First-principles data

Pd2Au (space group Cmcm), (001) surface, 9.9 Å film / PBEsol / calculated E_g: 0.00 eV
RhPtO4 (0 1 0) (space group Cmmm, orthorhombic), 6.4 Å film / PBEsol / average nearest-neighbour interatomic distance: 1.957 angstrom / slab thickness between the outermost nuclei: 5.729 angstrom / minimum nearest-neighbour distance: 1.915 angstrom
SnO2 (tin dioxide) (space group P6_3mc, hexagonal), atomically thin sheet, 1 layer / rev-vdW-DF2 / effective mass of electrons: 0.35 m₀
TiVN2 (space group P4/mmm, tetragonal) / PBEsol / V/N: 8.9 Å3/atom
wulfenite (PbMoO4) (space group I41/a) / PET-OMat-S (machine-learned potential) / V/N: 15.5 Å3/atom [measured: volume 14.88 Å³/atom (diffraction)]
ZnCd3S4 (space group P-43m, cubic) / Stillinger-Weber (force field) / θ_D from the mean sound velocity: 331.1 K
willemite-II silicon nitride (space group I-43d, cubic), O_N defect, 1 in 16 / PBEsol / cell length a: 6.474 angstrom / average nearest-neighbor distance at the 3-coordinate dopant site: 1.821 angstrom / relative change in mean atomic volume: 0.799 %
ThGaSi (space group I-4m2), (100) surface, 8.3 Å film / PBEsol / N(E) within ~0.2 eV of E_F: 0.636 states/eV per atom
Ba2LaCu3O6 (space group P4/mmm, tetragonal), K_Ba defect, 1 in 4 / PBEsol / energy of substitution: 3.26 eV
PtCuAsS2 (space group Cmc2_1, orthorhombic), Sb_Pt defect, 1 in 6 / r2SCAN / energy of substitution: 2.21 eV
HfC (hafnium carbide), (110)-oriented film, about 10 Å thick, with Ti for the outermost Hf / PBEsol / work function φ: 4.05 eV
MgSnN2 (magnesium tin nitride) (space group R3m, rhombohedral), neutral Va_Sn defect, 64-atom cell / r2SCAN+D3(BJ)-ATM / M_tot per cell: 4 μB / maximum local spin moment: 1.084 μB
C49 zirconium disilicide (0 0 1), 7.3 Å film / PBEsol / γ_surf: 1.75 J/m²
face-centered cubic aluminum (1 1 0), 17.0 Å film / PBEsol+D3(BJ) / calculated E_g: 0.00 eV [measured: bulk Al (Fm-3m): band gap 0 eV (a metal, no gap)]
MoSeTe (space group P-6m2), Sb substituting for Te, 1 in 8 / LDA (remark: doubtful: the moment doesn't fit the electron count, so bands are partly filled on this k-mesh) / M_tot per cell: 0.747 μB / maximum local spin moment: 0.124 μB
InGaTe2 (space group R-3m, rhombohedral) / PBE / calculated E_g: 0.00 eV